Simulation summary

At the PBE level, HfZr$_3$O$_8$ (Pmm2) (+1.6% biaxial strain in the (100) plane) shows a unit-cell edge length a of 3.572 Å, a cell parameter along the b axis of 7.349 Å, a length of lattice vector c of 5.363 Å, a volumetric mass density of 6.844 g cm⁻³, an average nearest-neighbour interatomic distance of 2.067 Å and a shortest Hf–X distance (X in the first shell) of 2.056 Å. At the AM05 level, LuAuGe (P6$_3$mc) shows an atomic volume of 19.6 Å³ per atom. When LuAuGe (P63mc) is measured, the volume is 19.68 Å³/atom (diffraction). According to PBEsol, YSc$_3$Al$_3$N$_7$ (R3m) (+3.6% biaxial strain in the (0001) plane) has a relative change in the (0001) interplanar spacing of -1.435 %. According to r2SCAN+D3(BJ)-ATM, CdZnSe2 (P-4m2) has a calculated E$_g$ (direct) of 1.339 eV. Experiment gives CdZnSe2 (alloy, F-43m) a band gap of 2.1 eV (experimental value quoted from Adachi's 2009 compilation). At the PBE+D3(BJ) level, Si$_2$CGe (P$\bar{4}$m2) (+2% biaxial strain in the (001) plane, other dimensions held) shows a calculated VBM–CBM gap of 0.00 eV. At the HSE06@PBE level, KInS$_2$ (R$\bar{3}$m) shows a calculated VBM–CBM gap of 2.94 eV. According to PBE, Fe$_5$Co$_3$ (Cmmm) (-0.75% biaxial strain in the (001) plane) has a unit-cell edge length a of 2.809 Å, a cell parameter along the b axis of 4.006 Å, a length of lattice vector c of 16.14 Å, a volumetric mass density of 8.341 g cm⁻³, an average nearest-neighbour interatomic distance of 2.446 Å and a shortest Fe–X distance (X in the first shell) of 2.446 Å. According to r2SCAN, SnGe$_6$Si (P3m1) has a unit-cell edge length a of 4.070 Å, a length of lattice vector c of 13.36 Å, a volumetric mass density of 5.050 g cm⁻³ and an average nearest-neighbour interatomic distance of 2.460 Å. At the PBE level, GeSi$_2$O$_6$ (C2) (+0.8% biaxial strain in the (001) plane) (remark: doubtful) shows a hole conductivity effective mass (directional harmonic mean) of 3.528 m₀. At the PBE+U level, FeV3O6F2 (Amm2) shows a net spin moment of 0.75 μ_B/atom. According to MACE-MPA-0 (machine-learned potential), CoF$_2$ (P4$_2$/mnm) has an atomic volume of 12.4 Å³ per atom. In the lab, it shows a volume of 11.68 Å³/atom (293 K, diffraction). According to rev-vdW-DF2, Sn2OF2 (C2/m) has a conduction-band effective mass of 0.78 m₀.